{"formula": "HgMg7S6Se2", "sg": "#156", "xc": "DFT (PBEsol)", "Voigt–Reuss–Hill shear modulus [GPa]": 16.76, "Young's modulus (Voigt–Reuss–Hill average) [GPa]": 45.68, "second-order elastic constant C11 [GPa]": 79.83, "second-order elastic constant C12 [GPa]": 48.25, "second-order elastic constant C13 [GPa]": 38.39}
{"formula": "Cs4KCuO2S", "sg": "#123", "xc": "r2SCAN meta-GGA", "Voigt–Reuss–Hill shear modulus [GPa]": 8.53, "Young's modulus (Voigt–Reuss–Hill average) [GPa]": 22.80, "second-order elastic constant C11 [GPa]": 39.88, "second-order elastic constant C12 [GPa]": 10.60, "second-order elastic constant C13 [GPa]": 13.70}
{"formula": "TlCuSe", "sg": "#194", "xc": "PET-OMAD-S (machine-learned potential)", "Voigt–Reuss–Hill shear modulus [GPa]": 15.60, "Young's modulus (Voigt–Reuss–Hill average) [GPa]": 42.19, "second-order elastic constant C11 [GPa]": 91.14, "second-order elastic constant C12 [GPa]": 63.11, "second-order elastic constant C13 [GPa]": 29.17, "second-order elastic constant C33 [GPa]": 47.66}
{"formula": "Fe6IrAl", "sg": "#166", "xc": "PET-OMat-S (machine-learned potential)", "Voigt–Reuss–Hill shear modulus [GPa]": 69.86, "Young's modulus (Voigt–Reuss–Hill average) [GPa]": 181.3, "second-order elastic constant C11 [GPa]": 279.8, "second-order elastic constant C12 [GPa]": 98.67, "second-order elastic constant C13 [GPa]": 72.88, "second-order elastic constant C33 [GPa]": 297.7}
{"formula": "Mg7Tl", "sg": "P-6m2", "xc": "MACE-MPA-0 (machine-learned potential)", "Voigt–Reuss–Hill shear modulus [GPa]": 15.70, "Young's modulus (Voigt–Reuss–Hill average) [GPa]": 40.92, "second-order elastic constant C11 [GPa]": 55.20, "second-order elastic constant C12 [GPa]": 25.28, "second-order elastic constant C13 [GPa]": 22.39, "second-order elastic constant C33 [GPa]": 61.28}
{"formula": "Cu2YMnSe4", "sg": "#121", "xc": "MACE-MPA-0 (machine-learned potential)", "Voigt–Reuss–Hill shear modulus [GPa]": 3.67, "Young's modulus (Voigt–Reuss–Hill average) [GPa]": 10.75, "second-order elastic constant C11 [GPa]": 55.33, "second-order elastic constant C12 [GPa]": 48.39, "second-order elastic constant C13 [GPa]": 48.55, "second-order elastic constant C33 [GPa]": 64.69}
{"formula": "TaCu2In", "sg": "#123", "xc": "PET-OMat-S (machine-learned potential)", "Voigt–Reuss–Hill shear modulus [GPa]": 49.19, "Young's modulus (Voigt–Reuss–Hill average) [GPa]": 129.7, "second-order elastic constant C11 [GPa]": 174.7, "second-order elastic constant C12 [GPa]": 94.62, "second-order elastic constant C13 [GPa]": 99.92, "second-order elastic constant C33 [GPa]": 140.2}
{"formula": "Sc4WMn5", "sg": "P4/mmm", "xc": "r2SCAN meta-GGA", "remark": "doubtful: the cells may be in different spin or electronic states, so their differences needn't come from the stated change", "Voigt–Reuss–Hill shear modulus [GPa]": 41.78, "Young's modulus (Voigt–Reuss–Hill average) [GPa]": 103.8, "second-order elastic constant C11 [GPa]": 117.6, "second-order elastic constant C12 [GPa]": 21.70, "second-order elastic constant C13 [GPa]": 57.19, "second-order elastic constant C33 [GPa]": 101.4}
{"formula": "KNi2IO6", "sg": "R3", "xc": "PET-OMat-S (machine-learned potential)", "remark": "not the ground state", "Voigt–Reuss–Hill shear modulus [GPa]": 42.69, "Young's modulus (Voigt–Reuss–Hill average) [GPa]": 112.2, "second-order elastic constant C11 [GPa]": 175.0, "second-order elastic constant C12 [GPa]": 84.04, "second-order elastic constant C13 [GPa]": 56.40, "second-order elastic constant C33 [GPa]": 165.7}
{"formula": "ReB2", "sg": "#194", "xc": "PET-OMAD-S (machine-learned potential)", "Voigt–Reuss–Hill shear modulus [GPa]": 134.8, "Young's modulus (Voigt–Reuss–Hill average) [GPa]": 354.9, "second-order elastic constant C11 [GPa]": 569.2, "second-order elastic constant C12 [GPa]": 184.1, "second-order elastic constant C13 [GPa]": 189.0, "second-order elastic constant C33 [GPa]": 631.8, "measured": "ReB2 (hexagonal ReB2 type, P63/mmc): shear modulus 273 GPa (295 K, resonant ultrasound spectroscopy), Young's modulus 661 GPa (295 K, resonant ultrasound spectroscopy)"}
{"formula": "BaLaZnNbO6", "sg": "#1", "xc": "MACE-MPA-0 (machine-learned potential)", "Voigt–Reuss–Hill shear modulus [GPa]": 44.45, "Young's modulus (Voigt–Reuss–Hill average) [GPa]": 118.4, "Poisson's ratio (Voigt–Reuss–Hill average)": 0.332, "speed of sound (longitudinal, polycrystalline) [km s⁻¹]": 5.266, "isotropic aggregate V_S [km s⁻¹]": 2.640, "Debye characteristic temperature from elastic data [K]": 367.4}
{"formula": "Li2AlGaSSe3", "sg": "#1", "xc": "MACE-MPA-0 (machine-learned potential)", "Voigt–Reuss–Hill shear modulus [GPa]": 18.75, "Young's modulus (Voigt–Reuss–Hill average) [GPa]": 47.81, "Poisson's ratio (Voigt–Reuss–Hill average)": 0.275, "speed of sound (longitudinal, polycrystalline) [km s⁻¹]": 4.196, "isotropic aggregate V_S [km s⁻¹]": 2.337, "Debye characteristic temperature from elastic data [K]": 272.6}
{"formula": "Nb3Ru6AlAg2", "sg": "Immm", "xc": "MACE-MPA-0 (machine-learned potential)", "Voigt–Reuss–Hill shear modulus [GPa]": 79.85, "Young's modulus (Voigt–Reuss–Hill average) [GPa]": 213.7, "Poisson's ratio (Voigt–Reuss–Hill average)": 0.338, "speed of sound (longitudinal, polycrystalline) [km s⁻¹]": 5.695, "isotropic aggregate V_S [km s⁻¹]": 2.816, "Debye characteristic temperature from elastic data [K]": 377.4}
{"formula": "MnInAsSe", "sg": "#160", "xc": "DFT (PBEsol)", "remark": "not the ground state", "Voigt–Reuss–Hill shear modulus [GPa]": 18.56, "Young's modulus (Voigt–Reuss–Hill average) [GPa]": 49.90, "second-order elastic constant C11 [GPa]": 88.67, "second-order elastic constant C12 [GPa]": 43.90, "second-order elastic constant C13 [GPa]": 34.75, "second-order elastic constant C33 [GPa]": 79.66}
{"formula": "Cs4CrSnBr12", "sg": "R-3m", "xc": "MACE-MPA-0 (machine-learned potential)", "Voigt–Reuss–Hill shear modulus [GPa]": 4.71, "Young's modulus (Voigt–Reuss–Hill average) [GPa]": 11.80, "second-order elastic constant C11 [GPa]": 15.91, "second-order elastic constant C12 [GPa]": 6.13, "second-order elastic constant C13 [GPa]": 3.83, "second-order elastic constant C33 [GPa]": 13.08}
{"formula": "KUF6", "sg": "R-3", "xc": "SevenNet-l3i5 (machine-learned potential)", "Voigt–Reuss–Hill shear modulus [GPa]": 5.42, "Young's modulus (Voigt–Reuss–Hill average) [GPa]": 14.24, "second-order elastic constant C11 [GPa]": 24.51, "second-order elastic constant C12 [GPa]": 12.17, "second-order elastic constant C13 [GPa]": 5.23, "second-order elastic constant C33 [GPa]": 21.80}
{"formula": "alpha-YSF", "sg": "P4/nmm", "xc": "DFT-LDA", "Voigt–Reuss–Hill shear modulus [GPa]": 68.90, "Young's modulus (Voigt–Reuss–Hill average) [GPa]": 174.8, "second-order elastic constant C11 [GPa]": 210.3, "second-order elastic constant C12 [GPa]": 82.66, "second-order elastic constant C13 [GPa]": 86.70}
{"formula": "Ca6IrO", "sg": "P-31m", "xc": "SevenNet-l3i5 (machine-learned potential)", "Voigt–Reuss–Hill shear modulus [GPa]": 9.81, "Young's modulus (Voigt–Reuss–Hill average) [GPa]": 26.67, "second-order elastic constant C11 [GPa]": 49.39, "second-order elastic constant C12 [GPa]": 23.26, "second-order elastic constant C13 [GPa]": 15.85, "second-order elastic constant C33 [GPa]": 80.40}
{"formula": "Sc2TaVO8", "sg": "#38", "xc": "SevenNet-0 (machine-learned potential)", "Voigt–Reuss–Hill shear modulus [GPa]": 37.45, "Young's modulus (Voigt–Reuss–Hill average) [GPa]": 95.97, "Poisson's ratio (Voigt–Reuss–Hill average)": 0.281, "speed of sound (longitudinal, polycrystalline) [km s⁻¹]": 5.293, "isotropic aggregate V_S [km s⁻¹]": 2.920, "Debye characteristic temperature from elastic data [K]": 400.3}
{"formula": "La6C2InSb", "sg": "#225", "xc": "MACE-MPA-0 (machine-learned potential)", "Voigt–Reuss–Hill shear modulus [GPa]": 26.98, "Young's modulus (Voigt–Reuss–Hill average) [GPa]": 69.68, "second-order elastic constant C11 [GPa]": 94.66, "second-order elastic constant C12 [GPa]": 36.24, "second-order elastic constant C44 [GPa]": 25.58, "Poisson's ratio (Voigt–Reuss–Hill average)": 0.291}
{"formula": "Re2CrMn3", "sg": "#166", "xc": "PET-OMat-S (machine-learned potential)", "Voigt–Reuss–Hill shear modulus [GPa]": 124.0, "Young's modulus (Voigt–Reuss–Hill average) [GPa]": 325.5, "second-order elastic constant C11 [GPa]": 455.3, "second-order elastic constant C12 [GPa]": 209.0, "second-order elastic constant C13 [GPa]": 200.5, "second-order elastic constant C33 [GPa]": 471.9}
{"formula": "SiTe3", "sg": "#123", "xc": "r2SCAN meta-GGA", "Voigt–Reuss–Hill shear modulus [GPa]": 18.50, "Young's modulus (Voigt–Reuss–Hill average) [GPa]": 49.82, "second-order elastic constant C11 [GPa]": 88.86, "second-order elastic constant C12 [GPa]": 64.77, "second-order elastic constant C13 [GPa]": 13.56, "second-order elastic constant C33 [GPa]": 125.3}
{"formula": "Ga2In5As2Sb5", "sg": "#160", "xc": "PET-OMat-S (machine-learned potential)", "Voigt–Reuss–Hill shear modulus [GPa]": 20.68, "Young's modulus (Voigt–Reuss–Hill average) [GPa]": 53.04, "second-order elastic constant C11 [GPa]": 72.09, "second-order elastic constant C12 [GPa]": 28.32, "second-order elastic constant C13 [GPa]": 21.01, "second-order elastic constant C33 [GPa]": 80.86}
{"formula": "La2Ag2AlInGa4", "sg": "#25", "xc": "MACE-MPA-0 (machine-learned potential)", "Voigt–Reuss–Hill shear modulus [GPa]": 29.80, "Young's modulus (Voigt–Reuss–Hill average) [GPa]": 77.91, "Poisson's ratio (Voigt–Reuss–Hill average)": 0.307, "speed of sound (longitudinal, polycrystalline) [km s⁻¹]": 3.936, "isotropic aggregate V_S [km s⁻¹]": 2.076, "Debye characteristic temperature from elastic data [K]": 246.8}
{"formula": "V3MoC4", "sg": "#123", "xc": "MACE-MPA-0 (machine-learned potential)", "Voigt–Reuss–Hill shear modulus [GPa]": 177.9, "Young's modulus (Voigt–Reuss–Hill average) [GPa]": 452.2, "second-order elastic constant C11 [GPa]": 580.4, "second-order elastic constant C12 [GPa]": 276.6, "second-order elastic constant C13 [GPa]": 152.8, "second-order elastic constant C33 [GPa]": 639.4}
{"formula": "ScAlO3", "sg": "#11", "xc": "r2SCAN meta-GGA", "Voigt–Reuss–Hill shear modulus [GPa]": 77.86, "Young's modulus (Voigt–Reuss–Hill average) [GPa]": 201.0, "Poisson's ratio (Voigt–Reuss–Hill average)": 0.291, "speed of sound (longitudinal, polycrystalline) [km s⁻¹]": 8.858, "isotropic aggregate V_S [km s⁻¹]": 4.811, "measured": "ScAlO3 (Pnma): transverse speed of sound 4.86 km/s (polycrystal, bulk density 4.15 g/cm3); ScAlO3 (perovskite, Pnma): shear modulus 140 GPa (isotropic aggregate), longitudinal speed of sound 10.08 km/s (isotropic aggregate value)"}
{"formula": "YScRh2Te2", "sg": "P-4m2", "xc": "PET-OMat-S (machine-learned potential)", "Voigt–Reuss–Hill shear modulus [GPa]": 52.85, "Young's modulus (Voigt–Reuss–Hill average) [GPa]": 134.2, "second-order elastic constant C11 [GPa]": 171.6, "second-order elastic constant C12 [GPa]": 57.30, "second-order elastic constant C13 [GPa]": 63.45, "second-order elastic constant C33 [GPa]": 161.3}
{"formula": "Nb3TaMo4", "sg": "#123", "xc": "MACE-MPA-0 (machine-learned potential)", "Voigt–Reuss–Hill shear modulus [GPa]": 73.71, "Young's modulus (Voigt–Reuss–Hill average) [GPa]": 202.0, "second-order elastic constant C11 [GPa]": 470.3, "second-order elastic constant C12 [GPa]": 152.6, "second-order elastic constant C13 [GPa]": 153.8, "second-order elastic constant C33 [GPa]": 472.7}
{"formula": "CaFe5", "sg": "#191", "xc": "PET-OMat-S (machine-learned potential)", "Voigt–Reuss–Hill shear modulus [GPa]": 53.63, "Young's modulus (Voigt–Reuss–Hill average) [GPa]": 132.5, "second-order elastic constant C11 [GPa]": 136.4, "second-order elastic constant C12 [GPa]": 31.96, "second-order elastic constant C13 [GPa]": 62.50, "second-order elastic constant C33 [GPa]": 187.1}
{"formula": "Pb3MgSe4", "sg": "#139", "xc": "DFT (PBEsol)", "Voigt–Reuss–Hill shear modulus [GPa]": 29.93, "Young's modulus (Voigt–Reuss–Hill average) [GPa]": 76.06, "second-order elastic constant C11 [GPa]": 132.1, "second-order elastic constant C12 [GPa]": 14.15, "second-order elastic constant C13 [GPa]": 16.80}
{"formula": "Al4Te3O3", "sg": "#8", "xc": "MACE-MPA-0 (machine-learned potential)", "Voigt–Reuss–Hill shear modulus [GPa]": 19.96, "Young's modulus (Voigt–Reuss–Hill average) [GPa]": 52.77, "Poisson's ratio (Voigt–Reuss–Hill average)": 0.322, "speed of sound (longitudinal, polycrystalline) [km s⁻¹]": 4.332, "isotropic aggregate V_S [km s⁻¹]": 2.220, "Debye characteristic temperature from elastic data [K]": 263.9}
{"formula": "InGa2Al2P5", "sg": "#21", "xc": "SevenNet-l3i5 (machine-learned potential)", "Voigt–Reuss–Hill shear modulus [GPa]": 38.32, "Young's modulus (Voigt–Reuss–Hill average) [GPa]": 97.51, "maximum phonon frequency at Γ (simulation cell) [1/cm]": 423.3, "configurational energy (I-4m2 ordering taken as zero) [meV/atom]": -8.223, "Poisson's ratio (Voigt–Reuss–Hill average)": 0.272, "H_V (empirical estimate) [GPa]": 5.786}